DFT results

formula & space group & case & theory & remark & result & experimental value \\
\hline
orthorhombic silicon diselenide & - & - & r2SCAN+D3(BJ) & - & crystal density 3.683 g/cm3; mean nearest-neighbour distance 2.281 Å; a-axis length 5.941 Å; c 5.839 Å; mean bond length between the Se site and its 2 nearest neighbours 2.281 Å & density = 3.65 g/cm³, a = 6.003 Å (quoted from Pearson's Handbook, on the paper's own axes) \\
cadmium oxide & Fm$\bar{3}$m & -0.8% uniaxial strain along [001] & HSE06 & - & calculated band gap E$_{g}$ 0.87 eV & unstrained CdO (Fm-3m): optical gap = 2.5 eV \\
Bi$_{2}$SrBaO$_{2}$S$_{3}$ & Cm & - & MACE-MPA-0 (machine-learned potential) & - & bulk modulus B 32 GPa & - \\
KNa$_{2}$PO$_{4}$ & I$\bar{4}$2m & - & r²SCAN & without LO-TO splitting & top zone-centre optical mode 1003 1/cm & - \\
Bi$_{2}$Zn$_{2}$NaK & P4mm & - & r²SCAN & - & cell volume per atom 29.0 Å^3/atom & - \\
SnAl$_{2}$ZnN$_{4}$ & I$\bar{4}$ & - & HISS & - & calculated minimum direct band gap 3.863 eV & - \\
GaPd$_{2}$Mg & P4/mmm & - & r²SCAN & - & cell volume per atom 15.1 Å^3/atom & - \\
Ru$_{6}$Nb$_{3}$Ta & Amm2 & - & r²SCAN & - & DOS near E$_{F}$ (about ±0.4 eV) 0.634 states/eV per atom; maximum phonon frequency at Γ (simulation cell) 260.9 1/cm; ΔE$_{mix}$ vs. I4/mmm Ta$_{2}$Ru$_{3}$ and I4/mmm Nb$_{2}$Ru$_{3}$ 0.013 meV per atom & - \\
HgCs$_{2}$ClBr$_{3}$ & Immm & - & TASK & - & calculated band gap E$_{g}$ 2.12 eV & - \\
Al7As2Sb5 & R3m & - & HSE06 & - & formation energy -0.35 eV atom⁻¹ & - \\
SnV$_{2}$ & I4/mmm & - & r2SCAN+SOC & - & DOS near E$_{F}$ (about ±0.2 eV) 0.637 states/eV per atom; average v$_{F}$ 3.332 10⁵ m/s & - \\
NiLaSiN & P4/nmm & - & PET-OMAD-S (machine-learned potential) & - & shear modulus (VRH average) 17.36 GPa; VRH Young's modulus 49.82 GPa; elastic stiffness constant C$_{11}$ 171.1 GPa; elastic stiffness constant C$_{12}$ 96.69 GPa; elastic stiffness constant C$_{13}$ 92.62 GPa; elastic stiffness constant C$_{33}$ 254.1 GPa & - \\
TlLiSSe & Cc & - & r²SCAN & - & average electron effective mass 0.25 m_e & - \\
CuIrW$_{2}$ & I4/mmm & - & HSE12s & - & DOS near E$_{F}$ (about ±0.2 eV) 0.855 states/eV per atom; average v$_{F}$ 3.901 10⁵ m/s & - \\
Sn$_{2}$NbHfS$_{4}$Se$_{4}$ & P$\bar{1}$ & - & HSE06+D3(BJ) & doubtful: the cell and its end members may not have kept one structure & ΔE$_{mix}$ vs. C2/m HfSnS$_{2}$Se$_{2}$ and C2/m NbSnS$_{2}$Se$_{2}$ 4.941 meV per atom & - \\
Y$_{2}$NBi & P4/nmm & +1% biaxial strain in the (110) plane & r²SCAN & without LO-TO splitting & top zone-centre optical mode 498 1/cm & - \\
Co$_{2}$YP$_{2}$ & I4/mmm & - & GGA-PBEsol & - & elastic stiffness constant C$_{13}$ 106.3 GPa; elastic stiffness constant C$_{33}$ 273.1 GPa; elastic stiffness constant C$_{44}$ 126.1 GPa; max. atomic spin moment m$_{s}$ 0.594 μ_B; Poisson's ratio (Hill) 0.223; longitudinal sound velocity v$_{l}$ (polycrystalline) 6.876 km s⁻¹ & - \\
Dy4Ni4BiSb3 & P-43m & - & PET-OMat-S (machine-learned potential) & - & lowest ω$_{opt}$(Γ) (< 0 if imaginary) 76.51 1/cm & - \\
manganese aluminum & Pm$\bar{3}$m & -1% biaxial strain in the (111) plane & HSE06 & without LO-TO splitting & top zone-centre optical mode 294 1/cm & - \\
Zn$_{4}$PtIr$_{2}$ & Cmmm & - & HSE06 & doubtful: it includes the strain energy of another functional's geometry & formation energy -0.36 eV atom⁻¹ & - \\
rubidium tellurite & P321 & - & GGA-PBEsol & without LO-TO splitting & top zone-centre optical mode 745 1/cm & - \\
CuCaGeH & P4/nmm & - & MACE-MPA-0 (machine-learned potential) & without LO-TO splitting & top zone-centre optical mode 834 1/cm & - \\
CoMn & Pmma & at 4 GPa & GGA-PBEsol & - & DOS near E$_{F}$ (about ±0.2 eV) 0.952 states/eV per atom; average v$_{F}$ 2.850 10⁵ m/s & - \\
B11 AuTi & - & - & HISS & - & DOS near E$_{F}$ (about ±0.2 eV) 0.357 states/eV per atom; average v$_{F}$ 5.857 10⁵ m/s & - \\
ZnInF5 & C2/c & - & HSE06 & - & calculated band gap E$_{g}$ 5.60 eV & - \\
GaPt$_{2}$Si & P4/mmm & - & HSE06 & - & calculated band gap E$_{g}$ 0.00 eV & - \\
KLiAg3NBr2 & R3m & - & r2SCAN+SOC & doubtful: it includes the strain energy of another functional's geometry & ΔE$_{mix}$ vs. R$\bar{3}$m KLi$_{4}$NBr$_{2}$ and R$\bar{3}$m KAg$_{4}$NBr$_{2}$ 18.4 meV per atom & - \\
Cu$_{4}$Nb & I4/m & - & HSE06 & - & formation energy 0.18 eV atom⁻¹ & - \\
WNbTa$_{2}$C$_{3}$ & R3m & - & SCAN & doubtful: it includes the strain energy of another functional's geometry & formation energy -0.42 eV atom⁻¹ & - \\
GaInW$_{2}$O$_{8}$ & Imm2 & at 1.5 GPa & MACE-MPA-0 (machine-learned potential) & without LO-TO splitting & top zone-centre optical mode 727 1/cm & - \\
Sn$_{2}$Ge$_{3}$SeTe$_{4}$ & Imm2 & - & evGW0@r2SCAN & doubtful: the gap is so narrow that the bands may be crossed or inverted & calculated band gap E$_{g}$ 0.05 eV & - \\
MnBiSbO6 & P312 & - & HISS & - & magnetic moment 0.56 μB per atom & - \\